ZrNb₃Si₄ [Pm, monoclinic]; PBE; formation energy: -0.65 eV per atom
HfPdGe [P4/nmm, tetragonal]; PBEsol; formation energy: -0.36 eV per atom
Co₂CuAl₂ [I4/mmm, tetragonal]; LDA (remark: doubtful: it includes the strain energy of another functional's geometry); formation energy: -0.24 eV per atom
cuprous aluminum tetrachloride (CuAlCl₄) [Cmmm, orthorhombic]; PBE+D3(BJ); formation energy: -1.15 eV per atom
Zn₃Bi₂S₂Cl₈ [C2/m, monoclinic]; PET-MAD-S 1.6 (machine-learned potential); formation energy: -1.07 eV per atom
Ba₂SiMnS₆ [P-3m1, trigonal]; PBEsol; formation energy: -1.24 eV per atom
VFeS2F2 [Pmm2]; SCAN (remark: doubtful: it includes the strain energy of another functional's geometry); formation energy: -1.50 eV per atom
LiAlTi₂O₆ [P4/mmm, tetragonal]; PBEsol; formation energy: -2.52 eV per atom
FeCo₄Ni₃ [P-4m2, tetragonal]; PET-OMat-S (machine-learned potential); formation energy: -0.02 eV per atom
RhAgCuIn [Pmmm, orthorhombic]; SevenNet-0 (machine-learned potential); formation energy: -0.09 eV per atom
VCuBr₂F [P2/m, monoclinic]; PBEsol; formation energy: -0.92 eV per atom
CdZnS2 [P3m1]; PET-OMAD-S (machine-learned potential); formation energy: -0.70 eV per atom
HfNbCN [P4/mmm, tetragonal]; LDA; formation energy: -1.38 eV per atom
Hf₂AlC₃ [P-3m1, trigonal]; revPBE (remark: doubtful: it includes the strain energy of another functional's geometry); formation energy: -0.42 eV per atom
Ru4GeSi3 [R3]; optB86b-vdW (remark: doubtful: it includes the strain energy of another functional's geometry); formation energy: -0.48 eV per atom
HfTiCr4 [P-3m1]; PBE; formation energy: -0.08 eV per atom
Sr₂LaTaO₆ [P4/mmm, tetragonal]; r2SCAN+rVV10 (remark: doubtful: it includes the strain energy of another functional's geometry); formation energy: -3.07 eV per atom
Sr₅Cr₂C₆ [R-3m, rhombohedral]; PBE; formation energy: 0.57 eV per atom
Hf2TiS3Se3 [P3m1]; MACE-MPA-0+D3(BJ) (machine-learned potential); formation energy: -1.44 eV per atom
W₂S₃Se [Pm, monoclinic]; PBE+D3(BJ); formation energy: -0.86 eV per atom
cesium hexachlorobismuthate(III) (Cs₃BiCl₆) [Fm-3m, cubic]; LDA; formation energy: -1.73 eV per atom
Cd2Zn3O5 [R3m]; PBE; formation energy: -1.19 eV per atom
TaMnPb2Si2 [C2/m]; PBE (remark: doubtful: it includes the strain energy of another functional's geometry); formation energy: 0.35 eV per atom
MgMnTe₂ [P-4m2, tetragonal]; PET-OMat-S (machine-learned potential); formation energy: -0.50 eV per atom
Hf₂Zr₃N₅ [R-3m, rhombohedral]; PBE; formation energy: -1.70 eV per atom
K₂LaAlTe₄ [C2/m, monoclinic]; vdW-DF-cx (remark: doubtful: it includes the strain energy of another functional's geometry); formation energy: -1.03 eV per atom
TiVGe₂ [Pmm2, orthorhombic]; PBE; formation energy: -0.29 eV per atom
ZrSiC₂ [P3m1, trigonal]; PET-MAD-S 1.6 (machine-learned potential); formation energy: -0.15 eV per atom
RuCoAl2 [P4/mmm]; PBEsol; formation energy: -0.61 eV per atom
CoTi [Pm-3m]; PBE; formation energy: -0.35 eV per atom; vs measured: formation enthalpy -82.6 kJ/mol (298 K, direct synthesis calorimetry)
spinel manganese chromite; LDA (remark: doubtful: it includes the strain energy of another functional's geometry); formation energy: -2.08 eV per atom
YInN2 [P4/mmm]; PBEsol; formation energy: -0.82 eV per atom